F6 In1 Mn1 V1(11$\bar{2}$0) (space group P312), 11.0 Å film / r2SCAN / CBM depth below vacuum 4.24 eV
As1 Hf1 P1 Zr1(11$\bar{2}$0) (space group P$\bar{6}$m2), 3.7 Å film / PBEsol / surface energy per unit area 1.50 J m⁻²
reidite (ZrSiO4) (space group I41/a), Cr substituting for Zr, 1 in 8 / HSE06 (remark: doubtful) / calculated largest energy gap near the Fermi level 1.435 eV [experimental value: undoped ZrSiO4 (I41/amd): band gap 7.1 eV (estimate from synchrotron-excited luminescence spectra)]
O4 Pb1 Zr1(110) (space group I4$_{1}$/a), 5.5 Å film / PBEsol / CBM depth below vacuum 5.49 eV